D019 Ni3In, dilute solid solution of aluminum; DFT (r2SCAN) (remark: it replaces In; with a chemical potential of -0.44 eV for the replaced atom); enthalpy of solution from the pure element: -1.55 eV
La2SiO4Se [Pbcm, #57], V(O) defect, 8e (0.23, 0.58, 0.03); DD-RSH-CAM (remark: further charges may be stable); (2+/0) transition level above the valence band: 1.38 eV; (2+/0) transition level below the conduction band: 3.03 eV; (0/2-) transition level above the valence band: 3.82 eV; (0/2-) transition level below the conduction band: 0.59 eV
intermetallic Zr2Co2In [P4/mbm, #127], dilute solid solution of silicon; DFT (r2SCAN) (remark: it replaces Co); ΔH_soln (at solute saturation): 0.47 eV; volume change: 2.9 Å³ per solute atom
gallium(II) sulfide (GaS) [R-3m, #166]; r2SCAN+rVV10; nearest-neighbour Ga–S distance: 2.33 Å
Mg5SeS4 [I4/mmm], interstitial Mg, in the growth that favours it most; r2SCAN with HSE06 band edges (remark: further charges may be stable); formation energy (EF = Eg/2): 1.66 eV
CaFe2As2 [I4/mmm], (001) surface, ending in As over 2 Fe; DFT (r2SCAN); electron work function: 5.45 eV; vs experiment: work function = 2.7 eV (122-type iron arsenide, (001) face, photoemission spectroscopy)
barium copper sulfide BaCu4S3 [Cmcm, #63], (010) surface plane, terminated by Ba over 2 S, from the bulk band edges; DFT (r2SCAN); EA: 2.45 eV
IrPTe [Pbca, #61], V(Ir) defect, in the growth environment that most promotes this defect; r2SCAN with HSE06 band edges (remark: further charges may be stable); formation energy (EF = Eg/2): 3.61 eV
B6P [R-3m], (10-11) surface, ending in P over B, from the bulk band edges; hybrid DFT (HSE06); valence band maximum below the vacuum level: 7.09 eV
Cd4TeSeS2 [I-42m, #121], In(Cd) defect, in the growth environment that most promotes this defect; r2SCAN+rVV10 with HSE06 band edges; formation energy (EF = Eg/2): -0.37 eV
Cs2MgCl4 [Pnma], (100) surface, ending in Cs over 2 Cl, Cl, Mg and Cs, from the bulk band edges; r2SCAN+rVV10; valence band maximum below the vacuum level: 7.26 eV
CdZnGe2P4 [I-4, #82], Sb(Ge) defect, Wyck. 2d, x/a = 0, y/b = 0.5, z/c = 0.75; r2SCAN with HSE06 band edges; (1+/0) donor level above the valence band: 1.36 eV; (1+/0) donor level below the conduction band: 0.48 eV; (0/1-) acceptor level above the valence band: 1.70 eV; (0/1-) acceptor level below the conduction band: 0.15 eV
magnesium hafnium fluoride MgHfF6 [Fm-3m, #225], (100) surface plane, terminated by half a plane of F over MgHfF4, from the bulk band edges; DFT (r2SCAN); valence band maximum below the vacuum level: 10.79 eV
C4H6DyFO6 [C2/m, #12], (11-1) surface plane, terminated by half a plane of H4O2 over H; r2SCAN+rVV10; outward relaxation of surface O atoms relative to the slab center: -0.11 Å
DyCoC [P42/mmc], (101) surface, ending in half a plane of Co over Dy; DFT (r2SCAN); outward relaxation of surface Co atoms relative to the slab center: -0.58 Å
C16H17ClO2Sn [Cc], (010) surface, ending in H over H (out of HC), C2Cl (out of HC4Cl), H (out of H2C), C (out of HC2), HC, HC, HC (out of HC2), HC (out of H2C), O, H, HC2 (out of HC4Cl), H3C, C (out of HC), H and Sn, from the bulk band edges; hybrid DFT (HSE06); valence band maximum below the vacuum level: 6.88 eV
α-yttrium fluorosulfide [P4/nmm, #129], F(i) defect; r2SCAN with HSE06 band edges; luminescence band width at 300 K for capture of a hole by the defect with charge -1: 0.50 eV
K2Ca(SO4)2·H2O [P21/m, #11], (001) surface plane, terminated by O over O and S; DFT (r2SCAN); outward relaxation of surface O atoms relative to the slab center: -0.08 Å
antifluorite sodium selenide, Na(i) defect, in the growth environment that most promotes this defect; r2SCAN+rVV10 with HSE06 band edges; formation energy (EF = Eg/2): -0.70 eV
argyrodite Cu8SiSe6 [Pmn21, #31], Mg(Cu) defect, on the 2a site, fractional coordinates 0, 0.09, 0; r2SCAN with HSE06 band edges (remark: By its imaginary polar vibration the perfect crystal would distort at 0 K, and these numbers are for the undistorted form); (1+/0) donor level above the valence band: 1.28 eV; (1+/0) donor level below the conduction band: 0.01 eV
low quartz (silica), B(Si)–N(O) pair; PBE0 (remark: B_Si–N_O(+2) has rearranged away from the named sites; the host may rearrange around B_Si–N_O(+2)); (2+/1+) double donor level above the valence band: 0.56 eV
LiZn(CO3)(OH) [Pmn21, #31], (010) surface plane, terminated by O over Zn, from the bulk band edges; DFT (r2SCAN); EA: 2.63 eV
Ca2O(SO4) [C2/m, #12], (100) surface plane, terminated by O over 2 O, S, O, Ca and Ca; DFT (r2SCAN); occupied surface-state energy relative to the VBM: 0.13 eV; isotropic surface stress f (tensile positive): -1.3 N/m
L1₁-ordered PtCu, (10-11) surface plane, terminated by Pt over Cu; DFT (r2SCAN); electron work function: 5.21 eV